DFT results

GaAl$_{4}$BP$_{6}$ (space group Cm, no. 8)
functional: HSE06
computed smallest direct gap: 1.877 eV

YRhC$_{2}$ (space group Amm2, no. 38)
functional: r2SCAN
remark: without LO-TO splitting
highest zone-center phonon frequency: 1430 cm-1

Al$_{6}$As$_{5}$Sb (space group Pmm2, no. 25)
functional: PBEsol
mean electron effective mass: 0.25 m_e

TaMo5 (space group Cmmm), +2% biaxial strain in the (001) plane, other dimensions held
functional: PET-OMAD-S (machine-learned potential)
remark: without LO-TO splitting
highest zone-center phonon frequency: 241 cm-1

SnTeS4 (space group P2/m)
functional: optB88-vdW
formation energy: -0.3 eV/atom

YLuSi2O7 (space group C2)
functional: HSE06
energy of mixing from Y2Si2O7 and Lu2Si2O7 in the C2/m structure: -0.216 meV/atom

La$_{4}$Pd$_{3}$O$_{8}$ (space group I4/mmm, no. 139)
functional: MACE-MPA-0 (machine-learned potential)
volume: 15 Å³/atom

BaAu$_{2}$ZnGa (space group I$\bar{4}$m2, no. 119)
functional: PET-OMat-S (machine-learned potential)
bulk modulus: 53 GPa

NaLi$_{3}$Be$_{2}$Te$_{2}$S$_{2}$ (space group Cm, no. 8)
functional: optPBE-vdW
formation energy: -1.0 eV/atom

Ba2O2Te (space group C2/m)
functional: MACE-MPA-0 (machine-learned potential)
formation energy: -1.8 eV/atom

Mg$_{2}$LaPd$_{2}$ (space group Fmmm, no. 69)
functional: r2SCAN
volume: 22 Å³/atom

Cu2SiS3 (space group Cmc21), -2% biaxial strain in the (001) plane
functional: HSE06
volume: 17 Å³/atom

LiNbO3-type ZnSnO3 (space group R3c), +4.5% uniaxial strain along [1-100]
functional: LDA
volume: 11 Å³/atom

chalcostibite CuSbS$_{2}$, +1.5% uniaxial deformation along [100]
functional: HSE06
computed band gap: 1.6 eV
experimental value: CuSbS2 (Pnma): band gap 1.5 eV (direct, p-type)

ordered In<sub>0.5</sub>Ga<sub>0.5</sub>AlO<sub>3</sub> (space group R3m)
functional: GW (G₀W₀@r²SCAN)
computed band gap: 4.6 eV

Ta3RuV2N6 (space group P-6)
functional: r2SCAN
density of states within about 0.4 eV of the Fermi level: 0.529 states/eV per atom

orthorhombic tridymite (SiO$_{2}$) (space group C222$_{1}$, no. 20), -3% uniaxial deformation along [001]
functional: PBEsol
lowest optical phonon at the zone centre (negative if imaginary): 50.48 cm⁻¹

Ag$_{2}$CdSiS$_{4}$ (space group Pmn2$_{1}$, no. 31), biaxially strained by -2.4% in the (010) plane
functional: v2-sregTM
computed band gap: 1.3 eV
experimental value: unstrained Ag2CdSiS4 (Pmn21): band gap 2.56 eV (powder, diffuse reflectance)

VZrTa$_{2}$Ge$_{2}$ (space group I4mm, no. 107)
functional: PET-MAD-S 1.6 (machine-learned potential)
formation energy: -0.4 eV/atom

CdGeAs$_{2}$ (space group C2, no. 5)
functional: HSE06
computed band gap: 0.0 eV
experimental value: CdGeAs2 (I-42d): band gap 0.53 eV

YCuTl$_{5}$ (space group P4/mmm, no. 123)
functional: PBEsol
lowest optical phonon at the zone centre (negative if imaginary): 42.73 cm⁻¹

Hf$_{2}$Cl$_{4}$I$_{3}$Br (space group P1, no. 1)
functional: HSE06+D3
density: 4.450 g/cm³
mean distance to the nearest neighbour: 2.528 Å
lattice constant a: 6.231 Å
lattice constant b: 6.614 Å
lattice constant c: 8.830 Å
mean distance from Br to its nearest neighbour: 2.453 Å

Au5SiP (space group P4/mmm)
functional: r2SCAN
volume: 18 Å³/atom

YHf$_{2}$N$_{3}$ (space group P$\bar{3}$m1, no. 164), uniaxial ε_[0001] = +2%, ε$_{⊥}$ = 0
functional: WC
density of states within about 0.2 eV of the Fermi level: 0.264 states/eV per atom